## SnTiSe₄ (Pmn2₁)
DFT (r2SCAN) results
remark: doubtful: it includes the strain energy of another functional's geometry
total energy minus that of the P3m1 configuration in which 0% of pairs are unlike: 38.91 meV/atom

## CaBeS4 (P21/c)
PET-MAD-S 1.6 (machine-learned potential) results
G_Hill: 25.57 GPa
Hill Young's modulus E_H: 67.87 GPa
ν_VRH: 0.327
longitudinal sound velocity v_l (polycrystalline): 6.155 km s⁻¹
aggregate shear-wave velocity V_S: 3.118 km s⁻¹
Θ_D (elastic): 392.3 K

## AlSc₆N₇ (C2/m)
HSE06+D3(BJ)-ATM results
computed minimum direct band gap: 1.807 eV

## Al₃Ta (Imm2)
BLYP results
computed band gap: 0.00 eV
lab value: Al3Ta (I4/mmm): band gap 0 eV (metallic, no gap)

## BaPbZr2O6 (Amm2), +1.5% biaxial strain in the (001) plane
MACE-MPA-0+D3(BJ) (machine-learned potential) results
average volume per atom: 15.3 A^3/atom

## AlSbO₄ (P4̄2₁m)
CHGNet 0.3.0 (machine-learned potential) results
average volume per atom: 10.7 A^3/atom

## PdVGeSi (Pm), on the lattice of PdNiGeSi
RPBE results
computed band gap: 0.00 eV

## NiCo₂IrGe₂ (P4̄m2)
SevenNet-l3i5 (machine-learned potential) results
average volume per atom: 13.2 A^3/atom

## AuAg9InSb (Pm)
vdW-DF-cx results
formation energy per atom: -0.01 eV per atom

## Sr2TiSnO6 (P4/m), on the lattice of Sr2HfSnO6
PW91 results
conduction-band effective mass: 0.41 m₀

## MoHfS₂Te₂ (P3m1), biaxially strained by +1.6% in the (0001) plane
DFT (PBEsol) results
density of states within about 0.2 eV of the Fermi energy: 0.378 states/eV per atom

## In3Al2As5 (Imm2)
MACE-MPA-0 (machine-learned potential) results
G_Hill: 25.40 GPa
Hill Young's modulus E_H: 66.95 GPa
ν_VRH: 0.318
Vickers hardness (empirical model): 3.835 GPa
longitudinal sound velocity v_l (polycrystalline): 4.470 km s⁻¹
aggregate shear-wave velocity V_S: 2.308 km s⁻¹

## NiPtFe (P3m1), (0001) biaxial strain, ε_∥ = +2%, ε_⊥ = 0
DFT (r2SCAN) results
computed band gap: 0.00 eV

## ordered Cd₀.₅Zn₀.₅O (Cm), uniaxial strain ∥ [010]: -0.5%
PET-MAD-S 1.6 (machine-learned potential) results
average volume per atom: 13.8 A^3/atom

## SnGe₃Si₂N₈ (Pm)
SevenNet-0 (machine-learned potential) results
formation energy per atom: -0.33 eV per atom

## NaBaZrBiO6 (F-43m), +2.4% biaxial strain in the (001) plane
DFT (PBE) results
strain energy E_s: 14.60 meV/atom
mean biaxial stress (tension positive): 6.455 GPa

## Ti₂PbSrO₆ (Fm3̄m), uniaxial strain ∥ [111]: -1.5%
DFT (PBE) results
average volume per atom: 12.3 A^3/atom

## Al₃B₃N₄As₂ (P3m1)
PET-OMAD-S+D3(BJ) (machine-learned potential) results
min. optical phonon freq. at Γ (imag. as negative): -110.3 1/cm

## Co3O4 (Fd-3m)
PBE+U results
remark: not the ground state
net magnetic moment μ: 1.47 Bohr magnetons per atom

## Sn₂ScKO₆ (Amm2)
DFT (PBE) results
remark: doubtful: it includes the strain energy of another functional's geometry
formation energy per atom: -1.87 eV per atom

## MoSTe, sheet, -1% uniaxial strain along a shortest lattice vector
HSE06@PBE results
remark: doubtful
valence band maximum below the vacuum level: 6.05 eV

## W (Im3̄m)
DFT (PBEsol) results
average volume per atom: 15.7 A^3/atom
lab value: volume 15.85 Å³/atom (298 K, diffraction)

## Sn₂CdMgP₄ (I4̄), biaxially strained by +1% in the (001) plane
PET-OMat-S (machine-learned potential) results
strain energy E_s: 1.176 meV/atom
mean biaxial stress (tension positive): 0.720 GPa

## Ni₂LuB₂C (I4/mmm), external pressure of 2 GPa
optB86b-vdW results
computed band gap: 0.00 eV
lab value: Ni2LuB2C (I4/mmm) at ambient pressure: band gap 0 eV (a metal, no gap)